* rhombohedral AsBiSe3 [R3m], silicon on the arsenic site (Si_As), site fraction 1/7: AK13 (remark: doubtful: the cells may differ in a second way, such as a distortion that only some of them made, so their differences needn't come from the stated change) computed largest energy gap near the Fermi level 1.060 eV, computed electronic gap between occupied and empty levels 1.060 eV
* monoclinic ordered GeSe0.75Te0.25 [Pm], neutral selenium on the tellurium site (Se_Te), 32 atoms per supercell: evGW0@r²SCAN computed largest energy gap near the Fermi level 1.213 eV, computed electronic gap between occupied and empty levels 1.213 eV
* tetragonal GeO2 [I4/m], vanadium on the germanium site, 12.5% V doping: HSE06 (remark: doubtful) computed largest energy gap near the Fermi level 3.081 eV [measured: undoped GeO2 (rutile, P42/mnm): optical gap 5.35 eV (direct-allowed transition)]
* monoclinic Br3NbTe [P2/c], neutral niobium on the tellurium site (Nb_Te), 40 atoms per supercell: r²SCAN+D3(BJ) computed largest energy gap near the Fermi level 0.544 eV, computed electronic gap between occupied and empty levels 0.119 eV
* orthorhombic ordered Hg0.25Zn0.75S [Pmn21]: LDA computed largest energy gap near the Fermi level 1.079 eV, computed electronic gap between occupied and empty levels 1.079 eV
* α-Li2O: PBEsol0 computed largest energy gap near the Fermi level 7.271 eV, computed electronic gap between occupied and empty levels 7.271 eV [measured: band gap 8.0 eV (single crystal)]
* orthorhombic Ag2HgS4Sn [Pmn21], vanadium on the tin site, site fraction 1/4: r2SCAN computed largest energy gap near the Fermi level 0.370 eV, computed electronic gap between occupied and empty levels 0.370 eV [measured: undoped Ag2HgS4Sn (wurtzite-stannite, Pmn21): band gap 1.32 eV]
* K2ScTlCl6 [R3], Sr substituting for K (site 1 of 2), 1 in 8: HSE06 computed largest energy gap near the Fermi level 4.424 eV, computed electronic gap between occupied and empty levels 0.000 eV, net magnetic moment of the simulation cell (spin only) 1 μB, highest spin magnetic moment among all atomic sites 0.233 μB
* Na3MgHP2O8 [P-1]: r²SCAN+rVV10 computed largest energy gap near the Fermi level 5.838 eV, computed electronic gap between occupied and empty levels 5.838 eV
* 2H-ScCuO2 [P63/mmc], Si substituting for O, 6.25% Si: DD-RSH-CAM computed largest energy gap near the Fermi level 1.803 eV, computed electronic gap between occupied and empty levels 0.962 eV [measured: undoped ScCuO2 (phase not stated): band gap 3.5 eV]
* B2C8N8Zn, neutral carbon vacancy defect (Vac_C) (site 1 of 2) in a sheet, 19 atoms per supercell: HSE06 computed largest energy gap near the Fermi level 5.297 eV, computed electronic gap between occupied and empty levels 5.297 eV, net magnetic moment of the simulation cell (spin only) 2 μB
* In5PAs2Sb2 [Imm2], Al substituting for In (next to 2 P and 2 Sb), 20% Al: HSE12 computed largest energy gap near the Fermi level 0.922 eV, computed electronic gap between occupied and empty levels 0.922 eV
* chalcopyrite As2SiZn, titanium on the silicon site (Ti_Si), 12.5% Ti doping: PBEsol+U computed largest energy gap near the Fermi level 0.775 eV, computed electronic gap between occupied and empty levels 0.775 eV [measured: undoped As2SiZn (chalcopyrite, I-42d): band gap 1.7 eV (300 K, direct)]
* tetragonal ordered In0.2Al0.8P [I-4m2], neutral aluminum on the indium site (Al_In), 50 atoms per supercell: HSE06 computed largest energy gap near the Fermi level 2.273 eV, computed electronic gap between occupied and empty levels 2.273 eV
* triclinic ordered Ga0.2Al0.8P0.2As0.8 [P1], antimony on the arsenic site (Sb_As) (site 4 of 4), site fraction 1/12: DD-r²SCANH computed largest energy gap near the Fermi level 2.236 eV, computed electronic gap between occupied and empty levels 2.236 eV
* orthorhombic Sb2SeTe2 [Pnma]: HSE06 (remark: doubtful) computed largest energy gap near the Fermi level 0.762 eV, computed electronic gap between occupied and empty levels 0.762 eV [measured: Sb2SeTe2 (R-3m): band gap 0.34 eV (296 K, optical transmission)]
* CuAlS2 [P-4m2], O substituting for S, 1 in 32: HSE06 computed largest energy gap near the Fermi level 2.689 eV, computed electronic gap between occupied and empty levels 2.689 eV [measured: undoped CuAlS2 (chalcopyrite, I-42d): band gap 3.5 eV (298 K)]
* trigonal F6In2Zr [P-3m1], thallium on the indium site (Tl_In), 16.7% Tl doping: LDA computed largest energy gap near the Fermi level 3.207 eV, computed electronic gap between occupied and empty levels 3.207 eV
* Cd5ZnS6 [Pm], neutral S vacancy (site 2 of 6), 24-atom cell: HSE06 computed largest energy gap near the Fermi level 2.276 eV, computed electronic gap between occupied and empty levels 2.276 eV
* MoOCl3 [C2]: vdW-DF-cx computed largest energy gap near the Fermi level 1.283 eV, computed electronic gap between occupied and empty levels 0.326 eV
* MgZn3O4 [Cmcm]: HISS computed largest energy gap near the Fermi level 4.092 eV, computed electronic gap between occupied and empty levels 4.092 eV [measured: Mg0.25Zn0.75O (alloy, wurtzite, P63mc): band gap 3.8 eV (film, 300 K, optical absorption)]
* monoclinic GeHf3O8 [P2/m]: r²SCAN+rVV10 computed largest energy gap near the Fermi level 3.174 eV, computed electronic gap between occupied and empty levels 3.174 eV
* hexagonal As2Ba3Ca3P4 [P-62m], neutral interstitial arsenic (As_i), 36 atoms per supercell: HSE06 computed largest energy gap near the Fermi level 1.094 eV, computed electronic gap between occupied and empty levels 0.000 eV
* monoclinic Ca2LaO6Ru [Pc]: HISS (remark: not the ground state) computed largest energy gap near the Fermi level 3.409 eV, computed electronic gap between occupied and empty levels 3.409 eV, highest spin magnetic moment among all atomic sites 1.955 μB